PBEsol gives SrCO3 in R3m (+2% uniaxial strain along [1-100]) a cell volume per atom of 12.7 Å³/atom. In the lab, unstrained SrCO3 (Pnma) shows a volume of 12.95 Å³/atom (diffraction). r²SCAN+D3(BJ) gives Mg3AlGaSe6 in No. 160 (ε_[1-100] = +3%, uniaxial) a cell volume per atom of 24.3 Å³/atom.